Compound; Space group; Case; Method; Remark; Result; lab value
Cd2AsCl; P3m1; -; PET-MAD-S 1.6 (machine-learned potential); -; atomic volume 29.4 Å³/atom; -
GaBIn2P4; P-4m2; 1 + 1 superlattice; PET-MAD-S 1.6 (machine-learned potential); -; atomic volume 20.3 Å³/atom; -
Sn2Ge2SeSTe2; Pm, no. 6; superlattice with 2/2 periodicity; DFT-r2SCAN; -; calculated Eg 0.48 eV; -
Cd2AsBr; -; atomically thin sheet, bilayer, parallel stacking, Cd over Br; PBE+D3(BJ); doubtful; vacuum work function 4.52 eV; -
hcp Hf; P63/mmc; -; DFT-PBEsol; -; "a-axis lattice constant 3.156 Å; length of lattice vector c 4.993 Å; density 13.76 g cm⁻³; ⟨dNN⟩ 3.091 Å; mean interatomic distance between hafnium and its 12 nearest neighbouring atoms 3.124 Å"; a = 3.195 Å, density 13.36 g/cm³ (hcp)
GaPO4; C222_1, no. 20; -; DFT (LDA); -; atomic volume 13.3 Å³/atom; volume 13.89 Å³/atom (diffraction)
Li2Mg2BiAs; P4mm, no. 99; superlattice with 1/1 periodicity; PET-OMat-S (machine-learned potential); -; atomic volume 20.6 Å³/atom; -
CoBr2; -; atomically thin sheet; rev-vdW-DF2; -; conduction band minimum below the vacuum level 5.97 eV; -
CoPtGeSi; P4mm, no. 99; -; DFT-PBEsol; -; calculated Eg 0.00 eV; -
ordered PbGe0.5Sn0.5; P3m1, no. 156; -; rSCAN; -; density of electronic states g(E) within roughly 0.4 eV on either side of the Fermi level 0.234 states/eV per atom; -
Ba2NbTiO6; P4/mmm, no. 123; -; SevenNet-0 (machine-learned potential); -; formation energy per atom -2.97 eV per atom; -
La4BiSbO4; P4/mmm, no. 123; superlattice with 1/1 periodicity; MACE-MPA-0 (machine-learned potential); -; formation energy per atom -2.83 eV per atom; -
AlGaCO; R3m, no. 160; superlattice with 1/1 periodicity; MACE-MPA-0 (machine-learned potential); -; "Hill shear modulus 54.00 GPa; Hill Young's modulus EH 138.8 GPa; elastic stiffness c11 263.8 GPa; elastic stiffness c12 128.1 GPa; elastic stiffness c13 58.95 GPa; elastic stiffness c33 100.1 GPa"; -
ZnSiN2; P3m1, no. 156; -; DFT-PBEsol; -; atomic volume 10.5 Å³/atom; -
InScSTe2; -; sheet, two layers, turned 180°, S over a deeper Te; PBE+D3(BJ); -; interlayer binding energy of the bilayer 0.384 J m-2; -
CoCuGaAs; Pmn2_1, no. 31; -; SevenNet-l3i5 (machine-learned potential); doubtful: it relaxed to a cell whose proportions differ from the given one's by over 8%; atomic volume 14.1 Å³/atom; -
MgZnSi2O6; Cm; 1 + 1 superlattice; DFT-PBEsol; doubtful: it includes the strain energy of another functional's geometry; formation energy per atom -2.38 eV per atom; -
PtSTe; P3m1, no. 156; -; PBE+D3(BJ); -; density of electronic states g(E) within roughly 0.4 eV on either side of the Fermi level 0.271 states/eV per atom; -
ScGaIn2O6; P-6m2, no. 187; superlattice with 1/1 periodicity; SevenNet-l3i5+D3(BJ) (machine-learned potential); -; formation energy per atom -2.17 eV per atom; -
BiSbSe2Te; -; sheet, two layers, parallel, Se over Se; DFT-HSE06; -; calculated minimum direct band gap 1.378 eV; -
Hg2Zn2Se2TeS; P3m1, no. 156; superlattice with 1/1 periodicity; DFT-PBEsol; -; formation energy per atom -0.36 eV per atom; -
SnSSe; -; sheet, two layers, parallel, S over Se; r²SCAN+D3(BJ); doubtful; ionization energy 6.05 eV; -
GaAlAsP; P-4m2, no. 115; superlattice with 2/2 periodicity; MACE-MPA-0+D3(BJ) (machine-learned potential); -; atomic volume 21.4 Å³/atom; -
Cs2CdPbF6; Fm-3m, no. 225; superlattice with 1/1 periodicity; DFT-PBEsol; -; formation energy per atom -2.49 eV per atom; -